DFT results

- SrPdO3 in P6322: SCAN+rVV10 energy of formation -1.76 eV/atom
- Nb3Mo3Al2C4 in P3m1: DFT-LDA density of states within about 0.4 eV of the Fermi level 0.568 states/eV per atom
- tetragonal Li2PbGeS4 in I-42m, #121, -2.4% uniaxial strain along [001]: GGA-PBEsol (remark: without LO-TO splitting) top optical phonon 387 cm-1
- monoclinic BaAs2P in C2/m, #12: PET-OMAD-S (machine-learned potential) (remark: without LO-TO splitting) top optical phonon 413 cm-1
- rhombohedral niobium phosphide (NbP) in R3m, #160: r²SCAN density 6.361 g/cm³, mean distance to the nearest neighbour 2.527 Å, lattice constant a 3.426 Å, lattice constant c 19.09 Å, mean distance from the Nb site to its 6 nearest neighbours 2.538 Å; vs observed: NbP (α): density 6.4 g/cm³ (X-ray)
- rhombohedral Sc2Co3Ga in R-3m, #166, +1% uniaxial strain along [1-100], other dimensions held: optB88-vdW density of states within about 0.2 eV of the Fermi level 1.167 states/eV per atom
- GaAl4N5 in I-4, at 5 GPa: GGA-PBEsol volume 10.4 Å³/atom
- tetragonal ScMo2Al4 in I4/mmm, #139: r²SCAN energy of formation -0.41 eV/atom
- tetragonal zinc germanium phosphide (ZnGeP2) in P-4m2, #115: r²SCAN lowest optical phonon at the zone centre (negative if imaginary) 101.8 cm⁻¹, mean lattice thermal conductivity at 300 K 51.88 W/(m K), lattice thermal conductivity across the c axis at 300 K 54.35 W/(m K), lattice thermal conductivity along the c axis at 300 K 46.94 W/(m K), mean lattice thermal conductivity at 300 K with a single isotope of each element 59.58 W/(m K); vs observed: ZnGeP2 (I-42d): thermal conductivity 35 W/(m K) (single crystal, in the basal plane), thermal conductivity 36 W/(m K) (along c, 300 K); ZnGeP2 (chalcopyrite, I-42d): thermal conductivity 36 W/(m K) (single crystal)
- trigonal Mn2NiPt9 in P-3m1, #164: PBEsol+SOC density of states within about 0.4 eV of the Fermi level 1.101 states/eV per atom, largest spin moment on one atom 3.610 μB, largest orbital moment on one atom, in size 0.024 μB
- rock-salt ZrC in Fm-3m, -2% uniaxial strain along [111]: HSEsol volume 12.6 Å³/atom; vs observed: unstrained ZrC (Fm-3m): volume 12.98 Å³/atom (298 K, diffraction)
- AgCd2AlTe4 in I-42m, +3% biaxial strain in the (001) plane: HSE calculated band gap 1.64 eV